{"compound": "polar orthorhombic (Pca21) ZrO2 with La on 6.25% of the cation sites and Nb on 6.25% of the cation sites", "system": "stress-free, one quasi-random Zr28La2Nb2O64 cell", "method": "r2SCAN", "remark": "not checked against measurements", "a [Å]": 5.312, "unit-cell edge b [Å]": 5.108, "unit-cell edge c [Å]": 5.131}
{"compound": "random hcp Ti0.5Zr0.5 alloy", "method": "r2SCAN", "a [Å]": 3.106, "lattice constant c [Å]": 4.881, "⟨d(Ti-Ti)⟩ [Å]": 3.012, "average Ti-Zr nearest-neighbor distance [Å]": 3.067, "⟨d(Zr-Zr)⟩ [Å]": 3.141}
{"compound": "wurtzite AlN with 33.3% Y on the cation sublattice", "system": "(0001) film at +3% biaxial strain, one quasi-random Al32Y16N48 cell", "method": "r2SCAN+rVV10", "remark": "not checked against measurements", "a [Å]": 3.446, "unit-cell edge c [Å]": 5.005}
{"compound": "AlN:B (4.17 cat%), layered hexagonal structure with the layers fixed flat", "system": "clamped to the wurtzite phase's (0001) plane at -2% biaxial strain, one quasi-random Al46B2N48 cell", "method": "r2SCAN", "remark": "not checked against measurements", "a [Å]": 3.024, "unit-cell edge c [Å]": 4.688}
{"compound": "CsCl-type ruthenium monosilicide", "method": "PBEsol", "lattice constant a [Å]": 2.9101, "measured": "a = 2.9 Å (α, CsCl type)"}
{"compound": "CaTiO3-based perovskite alloy with 1 Ga on the Ti sublattice and 1 F on the O sublattice per 8 formula units", "system": "lowest arrangement found, stress-free, space group P1, pseudocubic axes a ≤ b ≤ c", "method": "LDA", "remark": "not checked against measurements", "lattice constant a [Å]": 3.749, "cell parameter along the b axis [Å]": 3.766, "cell parameter along the c axis [Å]": 3.791, "formula unit volume Vfu [Å³]": 53.52, "mean bridging-anion bond angle between neighbouring octahedra [deg]": 152.5, "maximum deviation of the cell angles from 90° [deg]": 1.3}
{"compound": "Zn-doped rocksalt Al0.75Sc0.25N with 12.5% cation substitution and charge-compensating vacancies on 4.17% of the nitrogen sites", "system": "stress-free, one quasi-random Al30Sc12Zn6N46 cell", "method": "r2SCAN+rVV10", "remark": "not checked against measurements", "a [Å]": 4.206}
{"compound": "wurtzite AlN with 33.3% Sc on the cation sublattice", "system": "stress-free, one quasi-random Al32Sc16N48 cell", "method": "LDA", "a [Å]": 3.246, "unit-cell edge c [Å]": 4.920}
{"compound": "wurtzite AlN with Li on 2.08% of the cation sites and Hf on 4.17% of the cation sites", "system": "stress-free, one quasi-random Al45Hf2LiN48 cell", "method": "LDA", "remark": "not checked against measurements", "a [Å]": 3.113, "unit-cell edge c [Å]": 4.949}
{"compound": "cubic zinc-blende AlN with 12.5% of the cations substituted by Ca and 12.5% by Ti", "system": "stress-free, one quasi-random Al36Ca6Ti6N48 cell", "method": "PBEsol", "remark": "not checked against measurements", "a [Å]": 4.502}
{"compound": "La–Ge co-doped polar o-phase Hf0.5Zr0.5O2 (Pca2_1) with La on 12.5% and Ge on 6.25% of cation sites, compensated by vacancies on 3.12% of O sites", "system": "stress-free, one quasi-random Hf13Zr13La4Ge2O62 cell", "method": "HSE06", "remark": "not checked against measurements; the polar phase is strongly distorted", "a [Å]": 5.291, "unit-cell edge b [Å]": 5.137, "unit-cell edge c [Å]": 5.161}
{"compound": "wurtzite AlN with Yb on 16.7% of the cation sites", "system": "stress-free, one quasi-random Al40Yb8N48 cell", "method": "LDA", "remark": "not checked against measurements", "a [Å]": 3.194, "unit-cell edge c [Å]": 5.010}
{"compound": "orthorhombic Pca2_1 Hf0.5Zr0.5O2:Ca (3.12% of cation sites) with compensating vacancies on 1.56% and additional uncompensated vacancies on 3.12% of the O sites", "system": "stress-free, one quasi-random Zr16Hf15CaO61 cell", "method": "r2SCAN+rVV10", "remark": "not checked against measurements", "a [Å]": 5.229, "unit-cell edge b [Å]": 5.044, "unit-cell edge c [Å]": 5.077}
{"compound": "rutile TiO2 with 1 Ti replaced by Al and 1 O by Cl in a supercell of 8 formula units", "system": "lowest arrangement found, stress-free, space group Cm, the ideal rutile cell's axes a ≤ b", "method": "PBEsol", "remark": "not checked against measurements", "lattice constant a [Å]": 4.679, "cell parameter along the b axis [Å]": 4.679, "cell parameter along the c axis [Å]": 2.958, "formula unit volume Vfu [Å³]": 32.30, "maximum deviation of the cell angles from 90° [deg]": 4.0}
{"compound": "B2 ScCu", "space_group": "Pm-3m", "method": "RPBE", "lattice constant a [Å]": 3.297, "measured": "a = 3.256 Å (diffraction)"}
{"compound": "wurtzite Al0.67Sc0.33N with B on 8.33% of the cation sites", "system": "stress-free, one quasi-random Al28Sc16B4N48 cell", "method": "r2SCAN+rVV10", "remark": "not checked against measurements", "a [Å]": 3.245, "unit-cell edge c [Å]": 4.920}
{"compound": "cubic ruthenium monoaluminide", "space_group": "Pm-3m", "method": "r2SCAN", "lattice constant a [Å]": 2.981, "measured": "a = 2.992 Å (diffraction)"}
{"compound": "layered hexagonal (held flat) GaN with Sc on 16.7% of the cation sites", "system": "clamped to the wurtzite phase's (0001) plane at +1% biaxial strain, one quasi-random Ga40Sc8N48 cell", "method": "r2SCAN+rVV10", "remark": "not checked against measurements", "a [Å]": 3.267, "unit-cell edge c [Å]": 4.851}
{"compound": "rock salt Al0.83Sc0.17N with In on 2.08% of the cation sites", "system": "stress-free, one quasi-random Al39Sc8InN48 cell", "method": "r2SCAN", "remark": "not checked against measurements", "a [Å]": 4.148}
{"compound": "cubic MgAg2Zn", "space_group": "Fm-3m", "method": "PBEsol", "lattice constant a [Å]": 6.378, "measured": "a = 6.452 Å (diffraction)"}
{"compound": "polar orthorhombic (Pca21) ZrO2 with Mn on 6.25% of the cation sites and compensating vacancies on 3.12% of the O sites", "system": "stress-free, one quasi-random Zr30Mn2O62 cell", "method": "r2SCAN+rVV10", "remark": "not checked against measurements", "a [Å]": 5.259, "unit-cell edge b [Å]": 5.054, "unit-cell edge c [Å]": 5.109}
{"compound": "tetragonal YCo2Si2", "space_group": "I4/mmm", "method": "r2SCAN", "lattice constant a [Å]": 3.853, "unit-cell edge length c [Å]": 9.725, "measured": "a = 3.888, c = 9.734 Å (powder, X-ray diffraction)"}
{"compound": "ZnO:Mg (25 cat%), layered hexagonal structure with the layers fixed flat", "system": "stress-free, one quasi-random Zn36Mg12O48 cell", "method": "LDA", "remark": "not checked against measurements", "a [Å]": 3.398, "unit-cell edge c [Å]": 4.327}
{"compound": "MgAg2Cd", "space_group": "Fm-3m", "method": "RPBE", "lattice constant a [Å]": 6.810, "measured": "a = 6.639 Å (diffraction)"}
{"compound": "wurtzite AlN with Mg on 25% of the cation sites and Ta on 12.5% of the cation sites", "system": "(0001) film at -1% biaxial strain, one quasi-random Al30Mg12Ta6N48 cell", "method": "r2SCAN", "remark": "not checked against measurements", "a [Å]": 3.189, "unit-cell edge c [Å]": 5.109}
{"compound": "cubic ZrCu5", "space_group": "F-43m", "method": "r2SCAN", "lattice constant a [Å]": 6.823, "measured": "a = 6.87 Å"}
{"compound": "beta1-NiZn", "method": "r2SCAN", "lattice constant a [Å]": 2.6906, "unit-cell edge length c [Å]": 3.1927, "measured": "a = 2.751, c = 3.211 Å (tetragonal)"}
{"compound": "wurtzite Al0.333Ga0.667N, 180° domain wall, (21-30) wall plane", "system": "an IDB* with a kink every 2½ cells, whose step moves those kinks, one random arrangement of 216 sites", "method": "r2SCAN+rVV10", "single-domain lattice constant a [Å]": 3.151, "c (single domain) [Å]": 5.115}
{"compound": "cubic CaIn", "space_group": "Pm-3m", "method": "RPBE", "remark": "the lattice has imaginary phonons at 295 K in one or more functionals", "lattice constant a [Å]": 3.928, "measured": "a = 3.856 Å (CsCl type)"}
{"compound": "cubic zinc-blende GaN with 16.7% of the cations substituted by Mg and 8.33% by Nb", "system": "stress-free, one quasi-random Ga36Mg8Nb4N48 cell", "method": "r2SCAN+rVV10", "remark": "not checked against measurements", "a [Å]": 4.555}
{"compound": "cubic MgAg2In", "space_group": "Fm-3m", "method": "PBEsol", "remark": "the lattice has imaginary phonons at 295 K in one or more functionals", "lattice constant a [Å]": 6.641}
{"compound": "Sc-doped polar orthorhombic ZrO2 (Pca2₁) with Sc on 6.25% of cation sites and charge-compensating vacancies on 1.56% of O sites", "system": "(001) film at -3% biaxial strain, one quasi-random Zr30Sc2O63 cell", "method": "LDA", "remark": "not checked against measurements", "a [Å]": 5.045, "unit-cell edge b [Å]": 4.865, "unit-cell edge c [Å]": 5.153}